Computed values

Q: What does r2SCAN+rVV10 give for Ba2TiO4 (barium orthotitanate) in Cmcm?
A: The magnetic moment is 0.00 μ_B/atom.

Task: estimate the GGA-PBEsol result for Ag2 Ca3 Pb3 Zn1 in P-6m2.
Answer: magnetic moment 0.00 μ_B/atom

Task: estimate the the Bethe-Salpeter equation (on r2SCAN's bands) result for CsScGeCl6 in F-43m.
Answer: BSE binding energy of the lowest singlet exciton 0.531 eV and singlet–triplet energy gap ΔEST 388.1 meV

Task: estimate the r²SCAN result for Ba1 O7 Rb2 Ta2 in I4/mmm.
Answer: static k value 49.2

Q: What does r²SCAN give for Mg2CdIn in I4/mmm?
A: The mass density is 5.23 g/cm^3, the energy relative to competing phases is 8 meV atom⁻¹, the cohesive energy (E_coh) is 1.83 eV per atom and the DOS at the Fermi level is 0.35 per eV per atom.

Q: What does HSE06 give for GaSe in P-6m2?
A: The magnetic moment is 0.00 μ_B/atom.

Q: What does PET-OMat, quasi-harmonic to first order, on a structure that the potential relaxed and DFT didn't give for Al1 La1 Rh1 Si2 in I4mm?
A: The αc (300 K, MLIP) is 15.7 ppm/K.

Q: What does r2SCAN+rVV10 give for I2 In1 Li1 in P6_3/mmc?
A: The cell volume per atom is 33.1 Å³ per atom.

Task: estimate the DD-r2SCANH with spin-orbit coupling result for Mg3TeO6 in R-3.
Answer: Eg^dir − Eg (DD-r2SCANH) 0.22 eV

Task: estimate the r²SCAN result for Br2 H12 Sr7 in P-6 (remark: without LO-TO splitting).
Answer: maximum zone-center phonon frequency (no LO-TO splitting) 1067 cm^-1

Task: estimate the r2SCAN, of the electrons alone, at long wavelengths result for Ag2 Al1 B1 S4 in I-4.
Answer: refractive index (RI) 2.462 and refractive index anisotropy (Δn) 0.098

Task: estimate the r2SCAN+rVV10 result for As1 K1 Sr1 in P4/nmm.
Answer: calculated Kane energy parameter of the lowest vertical band-to-band transition 0.00 eV and calculated absorption onset relative to the band gap 0.49 eV

Q: What does GGA-PBEsol give for C14 Laves phase ScTc2 in P63/mmc?
A: The calculated Eg is 0.00 eV.
Experiment gives it a band gap of 0 eV (a metal, no gap).

Q: What does GGA-PBEsol give for Cd1 Mg1 Pd1 in P4/nmm?
A: The magnetic moment is 0.00 μ_B/atom.

Task: estimate the r²SCAN result for Pb2(BO3)F in P1.
Answer: cell volume per atom 15.7 Å³ per atom
In experiments on Pb2(BO3)F (P63/m), the volume is 15.75 Å³/atom (296 K, diffraction).

Task: estimate the r²SCAN result for NaHSe in Pmn21.
Answer: calculated Eg 3.10 eV